{"compound": "half-Heusler HfCoBi", "method": "HLE16", "hole effective mass (harmonic mean over directions) [m₀]": 0.384}
{"compound": "Ta₃Rh₅", "space_group": "No. 65", "method": "r²SCAN", "atomic volume [Å³/atom]": 15}
{"compound": "body-centered cubic V", "experiment": "volume = 13.86 Å³/atom (diffraction)", "method": "PET-OMAD-S (machine-learned potential)", "atomic volume [Å³/atom]": 13}
{"compound": "3R-WS₂", "space_group": "No. 160", "system": "(0001) plane strained biaxially by +4.5%", "experiment": "unstrained WS2 (3R, R3m): smallest direct gap = 2.06 eV (77 K, A exciton transition energy, exciton binding not added)", "method": "HSE12s", "calculated minimum direct band gap [eV]": 1.613}
{"compound": "LaCoPoO₆", "space_group": "No. 149", "method": "HSE", "calculated minimum direct band gap [eV]": 3.521}
{"compound": "SnPb₂ZnSeTe₃", "space_group": "No. 6", "method": "r²SCAN", "ΔHf [eV per atom]": -0.4}
{"compound": "ordered GaAlTe₂.₅S₀.₅", "space_group": "No. 8", "method": "DFT-LDA", "remark": "doubtful: this method may have relaxed the cell to another structure than the given one", "calculated band-gap energy [eV]": 0.5}
{"compound": "Hf₂W₃VC₆", "space_group": "No. 156", "method": "PBEsol+DMFT", "largest lasting magnetic moment of any d shell in the paramagnetic regime [μ_B]": 0.175, "highest instantaneous on-site magnetic moment of the d electrons [μ_B]": 1.755, "quasiparticle mass enhancement 1/Z": 1.058}
{"compound": "K₂CaCdP₂", "space_group": "No. 115", "method": "GGA-PBEsol", "lowest zone-centre optic mode frequency (negative when imaginary) [cm^-1]": 82.14}
{"compound": "ordered BeSe₀.₅Te₀.₅", "space_group": "No. 122", "system": "(100) plane strained biaxially by +2.25%", "method": "r²SCAN", "lowest zone-centre optic mode frequency (negative when imaginary) [cm^-1]": 115.4, "average high-frequency dielectric constant": 6.289, "zero-frequency electronic refractive index (directional average)": 2.508}
{"compound": "WTi₂C₃", "space_group": "No. 8", "method": "HSE", "atomic volume [Å³/atom]": 11}
{"compound": "Al4Ga", "space_group": "I4/m", "method": "GGA-PBEsol", "calculated band-gap energy [eV]": 0.0}
{"compound": "BaMg2Cu2", "space_group": "I4/mmm", "system": "+1.5% uniaxial strain along [001], other dimensions held", "method": "r²SCAN", "remark": "without LO-TO splitting", "ω_max(Γ) [cm^-1]": 242}
{"compound": "Sc₃C₂", "space_group": "No. 164", "system": "under 5 GPa pressure", "method": "HSE", "density of states within about 0.2 eV of the Fermi energy [states/eV per atom]": 0.287}
{"compound": "W₂Ta", "space_group": "No. 65", "method": "GGA-PBEsol", "ΔHf [eV per atom]": -0.1}
{"compound": "CuIn₄AlSe₈", "space_group": "No. 111", "method": "r²SCAN", "ΔHf [eV per atom]": -0.7}
{"compound": "RhCu₂Ga", "space_group": "No. 123", "method": "OFR2", "atomic volume [Å³/atom]": 13}
{"compound": "ordered Mg₀.₇₅Cd₀.₂₅O", "space_group": "No. 187", "method": "DFT-LDA", "calculated minimum direct band gap [eV]": 1.608}
{"compound": "NbIrCo₄", "space_group": "No. 216", "method": "PET-OMat-S (machine-learned potential)", "B0 [GPa]": 196}
{"compound": "LaRh₂In₂B", "space_group": "No. 123", "method": "HSE", "lowest zone-centre optic mode frequency (negative when imaginary) [cm^-1]": 82.51}
{"compound": "ordered HgS₀.₇₅Te₀.₂₅", "space_group": "No. 115", "system": "keeping the Cd₄S₃Te lattice", "method": "DFT-LDA", "calculated band-gap energy [eV]": 0.0}
{"compound": "Ti₃ZnC", "space_group": "No. 221", "method": "SG4", "B0 [GPa]": 161}
{"compound": "In₂AlSb₃", "space_group": "No. 8", "method": "r²SCAN", "D_calc [g/cm3]": 5.188, "mean nearest-neighbour distance [Å]": 2.740, "lattice parameter a [Å]": 23.60, "lattice constant b [Å]": 4.547, "cell length c [Å]": 7.869, "angle between the a and c axes of the conventional cell [°]": 109.4}
{"compound": "HgSiF₆", "space_group": "No. 148", "method": "RPA@r2SCAN", "ΔHf [eV per atom]": -2.7}